β-CuAlCl4: theory against experiment

### Volume
| source | value | notes |
|---|---|---|
| r2SCAN+rVV10 | 23.44 Å³/atom | calculated |
| experiment | 25.06 Å³/atom | 293 K, diffraction |